Rb2TlLu2F9 in P-3m1
functional: HSE06 hybrid DFT
calculated minimum vertical gap between the valence and conduction bands: 5.47 eV
mass per unit volume: 6.01 g/cm3

TaNaTeO₆ in P2₁
functional: HSE06 hybrid DFT
calculated minimum vertical gap between the valence and conduction bands: 4.17 eV

Mn5O8 in C2/m
functional: HSE06 hybrid DFT
calculated minimum vertical gap between the valence and conduction bands: 2.65 eV
mass per unit volume: 4.94 g/cm3
measured: density 4.85 g/cm³ (monoclinic, 293 K)

IrZrH₆Te in C2/m
functional: r2SCAN meta-GGA
calculated minimum vertical gap between the valence and conduction bands: 0.49 eV

PbSnO3 in R-3
functional: HSE06 hybrid DFT
calculated minimum vertical gap between the valence and conduction bands: 4.40 eV
measured: PbSnO3 (Fd-3m): band gap 2.8 eV (powder, UV-vis diffuse reflectance)

ZnBa₂Sb₂ in Ibam
functional: r2SCAN meta-GGA
calculated minimum vertical gap between the valence and conduction bands: 0.78 eV

PtPdNa₄O₄ in Pmmm
functional: HSE06 hybrid DFT
calculated minimum vertical gap between the valence and conduction bands: 3.20 eV

corundum-type V₂O₃
functional: HSE06 hybrid DFT
calculated minimum vertical gap between the valence and conduction bands: 1.82 eV
measured: V2O3 (C2/c): band gap 0.6 eV (at an unstated temperature)

CuAgK₂F₆ in Fm3̄m
functional: HSE06 hybrid DFT
calculated minimum vertical gap between the valence and conduction bands: 1.95 eV
mass per unit volume: 3.94 g/cm3

Mo₂LiS₄F in R3m
functional: HSE06 hybrid DFT
calculated minimum vertical gap between the valence and conduction bands: 2.07 eV

Zn2(PO4)(OH) in P-1
functional: r2SCAN+rVV10
calculated minimum vertical gap between the valence and conduction bands: 4.06 eV

LiLuO2 in I41/amd
functional: HSE06 hybrid DFT
calculated minimum vertical gap between the valence and conduction bands: 6.03 eV

Sn₂Lu₂O₇ in Fd3̄m
functional: r2SCANh
calculated minimum vertical gap between the valence and conduction bands: 4.38 eV
calculated band gap in the presence of spin-orbit coupling: 4.36 eV
mass per unit volume: 8.56 g/cm3
ΔE vs. competing phases: -22 meV atom⁻¹

ordered Ba₀.₇₅Sr₀.₂₅O in I4/mmm
functional: HSE06 hybrid DFT
calculated minimum vertical gap between the valence and conduction bands: 3.54 eV

Ba2AgIO6 in R-3
functional: HSEsol
calculated minimum vertical gap between the valence and conduction bands: 2.29 eV
mass per unit volume: 6.81 g/cm3

SnP₇ in P3̄
functional: HSE06 hybrid DFT
calculated minimum vertical gap between the valence and conduction bands: 2.27 eV

NaSbF₆ in R3̄
functional: HSE06 hybrid DFT
calculated minimum vertical gap between the valence and conduction bands: 7.81 eV

Co₂Li₁₁N₇ in P1
functional: r2SCAN meta-GGA
calculated minimum vertical gap between the valence and conduction bands: 0.42 eV

SrGeBr₄ in P2/m
functional: HSE06 hybrid DFT
calculated minimum vertical gap between the valence and conduction bands: 3.77 eV

GaAuRb₂Cl₆ in Fm3̄m
functional: HSE06 hybrid DFT
calculated minimum vertical gap between the valence and conduction bands: 0.57 eV

CrLi₂Cl₄ in Cmmm
functional: r2SCAN+rVV10
calculated minimum vertical gap between the valence and conduction bands: 0.82 eV

RaTe₂ in C2/c
functional: HSE06 hybrid DFT
calculated minimum vertical gap between the valence and conduction bands: 1.06 eV

ordered Mg₀.₅Zn₀.₅GeP₂ in I4̄
functional: HSEsol
calculated minimum vertical gap between the valence and conduction bands: 1.95 eV
mass per unit volume: 3.61 g/cm3
ΔE vs. competing phases: 22 meV atom⁻¹

Na4NbS2F3 in R3m
functional: HSE06+D3
calculated minimum vertical gap between the valence and conduction bands: 2.19 eV
mass per unit volume: 3.67 g/cm3
ΔE vs. competing phases: 10 meV atom⁻¹

reidite (ZrSiO₄)
functional: PBE0
calculated minimum vertical gap between the valence and conduction bands: 6.92 eV
mass per unit volume: 5.19 g/cm3
ΔE vs. competing phases: 76 meV atom⁻¹
measured: density 5.19 g/cm³ (scheelite type)

TlRuS₂O₈ in C2/m
functional: HSE06 hybrid DFT
calculated minimum vertical gap between the valence and conduction bands: 2.34 eV
mass per unit volume: 4.63 g/cm3

PdICl in P2₁/c
functional: HSE06 hybrid DFT
calculated minimum vertical gap between the valence and conduction bands: 1.70 eV

Ba(OH)₂·H₂O in Pmc2₁
functional: GGA-PBE
calculated minimum vertical gap between the valence and conduction bands: 4.36 eV

Ba₂Cs₃SbBr₄ in R3̄m
functional: HSE06 hybrid DFT
calculated minimum vertical gap between the valence and conduction bands: 1.69 eV

CuCs₃O₃ in P6₃/m
functional: r2SCAN meta-GGA
calculated minimum vertical gap between the valence and conduction bands: 0.94 eV

IrSrBaH₅ in P4/nmm
functional: HSE06 hybrid DFT
calculated minimum vertical gap between the valence and conduction bands: 0.83 eV

Nd3GaO6 in Cmc21
functional: HSE06 hybrid DFT
remark: 4f levels left out
calculated minimum vertical gap between the valence and conduction bands: 5.45 eV